Calculated properties

GW (G0W0@PBEsol) predicts that rhombohedral AlGaO3 (#161) has a theoretical direct gap Eg,dir of 6.260 eV. In experiments on AlGaO3 (alloy, R-3c), the band gap is 6.45 eV (film, XPS energy-loss onset). HSEsol gives monoclinic Ge7Si5 (#5) a theoretical direct gap Eg,dir of 1.128 eV.